{"compound": "tetragonal As₂O₂Te", "space_group": "I4/mmm", "method": "LDA", "formation energy from the elements [eV/atom]": -0.69}
{"compound": "tetragonal Al₈NP₇", "space_group": "P4̄m2", "method": "PBEsol", "formation energy from the elements [eV/atom]": -0.61}
{"compound": "half-Heusler ScPdSb", "space_group": "F4̄3m", "system": "+1% equibiaxial strain in (001)", "method": "r2SCAN", "E_strained − E_unstrained [meV/atom]": 2.045, "avg. in-plane stress (+ = tension) [GPa]": 1.560}
{"compound": "trigonal RbAg₃TeSe", "space_group": "P3m1", "method": "DD-r²SCANH", "theoretical band-gap energy [eV]": 3.21}
{"compound": "B1 AlN", "method": "PBEsol", "remark": "without LO-TO splitting", "ω_max(Γ) [cm^-1]": 466, "experiment": "AlN (F-43m): highest zone-centre phonon 646 cm⁻¹ (film, infrared spectroscopic ellipsometry)"}
{"compound": "trigonal TiWN", "space_group": "P31m", "method": "r2SCAN", "lattice constant a [Å]": 5.113, "unit cell dimension c [Å]": 4.784, "D_calc [g/cm^3]": 11.30, "average nearest-neighbor distance [Å]": 2.070}
{"compound": "CdSe", "space_group": "Fm-3m", "method": "r²SCAN+SOC", "D(E) averaged from about 0.4 eV below to about 0.4 eV above E_F [states/eV per atom]": 0.254}
{"compound": "trigonal TiGe₃C₄", "space_group": "P3m1", "method": "GFN1-xTB (tight binding)", "Debye temperature from elastic constants [K]": 562.4}
{"compound": "triclinic CdLuAlSe₃Te", "space_group": "P1", "method": "PBEsol", "formation energy from the elements [eV/atom]": -0.85}
{"compound": "tetragonal Ag₂ZnSiS₄", "space_group": "I4̄", "method": "LDA", "theoretical band-gap energy [eV]": 1.55, "experiment": "Ag2ZnSiS4 (monoclinic, Pc): band gap 3.28 eV (direct)"}
{"compound": "trigonal Eu₃Mg₂Cu₂P₄", "space_group": "P3̄m1", "system": "in the Ba₃Mg₂Cu₂P₄ lattice", "method": "LDA", "magnetic moment [Bohr magnetons per atom]": 1.91}
{"compound": "rhombohedral CdSiS₃", "space_group": "R3̄", "method": "HSE06+D3", "remark": "doubtful: two programs disagree under rVV10", "unit cell dimension c [Å]": 17.50}
{"compound": "cubic OsGa", "space_group": "Pm3̄m", "system": "in the FeGa lattice", "method": "WC", "remark": "without LO-TO splitting", "ω_max(Γ) [cm^-1]": 293}
{"compound": "ZnTl2", "space_group": "I4/mcm", "method": "LDA", "average volume per atom [Å³/atom]": 22.8}
{"compound": "tetragonal Sc₂TiPtN", "space_group": "P4/mmm", "method": "PBEsol", "average volume per atom [Å³/atom]": 15.1}
{"compound": "tetragonal Ag₂Pd₃Zn", "space_group": "P4/mmm", "method": "SevenNet-0 (machine-learned potential)", "lowest optical phonon frequency at Γ (imaginary shown as negative) [cm^-1]": 65.20}